{"formula": "orthorhombic aluminium orthophosphate (AlPO4)", "sg": "No. 70", "xc": "r²SCAN", "cell volume per atom [Å³ per atom]": 20.9, "measured": "AlPO4 (P3121): volume = 12.89 Å³/atom (diffraction)"}
{"formula": "LaAgAs2", "sg": "Pnma", "xc": "r²SCAN", "cell volume per atom [Å³ per atom]": 22.9}
{"formula": "orthorhombic CsCoScTe3", "sg": "No. 63", "xc": "r²SCAN", "magnetic moment [μB/atom]": 0.00}
{"formula": "triclinic BeAlReO6", "sg": "No. 1", "xc": "r²SCAN+rVV10", "crystal density [g/cm3]": 4.89, "cohesive energy (E_coh) [eV per atom]": 5.99}
{"formula": "triclinic CoTiO2(OH)3", "sg": "No. 1", "case": "compare: mixture", "xc": "PBE", "volume per atom (PBE) [Å³ per atom]": 8.96, "PBE formation energy [eV per atom]": -1.580}
{"formula": "tetragonal Cs2MnBr5", "sg": "No. 123", "case": "transition: Néel", "xc": "r²SCAN linear response", "paramagnetic Curie temperature θp from linear-response theory [K]": -192, "magnon bandwidth from linear-response theory [meV]": 26, "spin-wave velocity vsw from linear-response theory [km/s]": 21.1}
{"formula": "cubic europous fluoride", "xc": "r²SCAN", "remark": "the magnetic order is undecided", "maximum magnetic moment on an individual atom [μB]": 6.78, "magnetization [T]": 1.67, "E(lowest non-FM order) − E(FM) [meV per magnetic atom]": 1.3}
{"formula": "orthorhombic BeMnF4", "sg": "No. 63", "xc": "r²SCAN+U", "calculated bandgap [eV]": 5.45}
{"formula": "Mn5Cu8Sb", "sg": "Cmmm", "xc": "r²SCAN+rVV10", "magnetic moment [μB/atom]": 0.85}
{"formula": "tetragonal Li2BaGeS4", "sg": "No. 121", "xc": "HSEsol", "cell volume per atom [Å³ per atom]": 21.8}
{"formula": "cubic FeCoGaSi", "sg": "No. 216", "xc": "r²SCAN", "maximum magnetic moment on an individual atom [μB]": 1.18, "magnetization [T]": 0.00, "unsigned degree of spin polarisation at EF [%]": 0.0, "E(lowest non-FM order) − E(FM) [meV per magnetic atom]": -87}
{"formula": "Pd2ZrO6", "sg": "P-31m", "xc": "r²SCAN+rVV10", "magnetic moment [μB/atom]": 0.00}
{"formula": "rhombohedral LiVI3", "sg": "No. 161", "xc": "r²SCAN+rVV10", "cell volume per atom [Å³ per atom]": 29.3}
{"formula": "cubic Tl2PbF6", "sg": "No. 225", "xc": "r²SCAN+rVV10", "crystal density [g/cm3]": 7.62, "formation energy with respect to competing phases [meV atom⁻¹]": 148, "cohesive energy (E_coh) [eV per atom]": 3.54}
{"formula": "orthorhombic KMoF4", "sg": "No. 63", "xc": "PBE", "magnetic moment [μB/atom]": 0.00}
{"formula": "tetragonal Mn3CN", "sg": "No. 107", "case": "transition: Néel", "xc": "PBE force theorem, mean field", "Néel temperature in the mean-field approximation (force theorem) [K]": 1104}
{"formula": "orthorhombic Mg2MnP2", "sg": "No. 43", "xc": "r²SCAN", "magnetic moment [μB/atom]": 0.00}
{"formula": "rhombohedral HoGa3", "sg": "No. 166", "xc": "r²SCAN", "crystal density [g/cm3]": 8.31, "formation energy with respect to competing phases [meV atom⁻¹]": 12, "electronic density of states at the Fermi level N(EF) [per eV per atom]": 0.33, "measured": "HoGa3 (δ, β-PuAl3 type, P63/mmc): density = 8.26 g/cm³ (X-ray diffraction)"}
{"formula": "orthorhombic MnSnCl4", "sg": "No. 43", "xc": "r²SCAN+U+rVV10", "cell volume per atom [Å³ per atom]": 25.9}
{"formula": "trigonal potassium hexafluoroniobate(V) (KNbF6)", "sg": "No. 163", "case": "compare: structure", "xc": "PBE", "volume per atom (PBE) [Å³ per atom]": 24.52, "PBE formation energy [eV per atom]": -3.184, "measured": "KNbF6 (P-4c2): volume = 16.85 Å³/atom (diffraction)"}
{"formula": "Ca2CrReO6", "sg": "Fm-3m", "xc": "r²SCAN", "modulus of rigidity [GPa]": 87, "elastic modulus [GPa]": 228}
{"formula": "BaNiC2", "sg": "P4/nmm", "xc": "r²SCAN+rVV10", "compression modulus [GPa]": 66}
{"formula": "rhombohedral sodium beryllium borate fluoride (NaBe2(BO3)F2)", "sg": "No. 155", "xc": "HSE06", "calculated minimum direct band gap [eV]": 7.51, "crystal density [g/cm3]": 2.35, "formation energy with respect to competing phases [meV atom⁻¹]": 23}
{"formula": "monoclinic Rb3CuC4", "sg": "No. 12", "xc": "HSE06", "calculated bandgap [eV]": 3.50}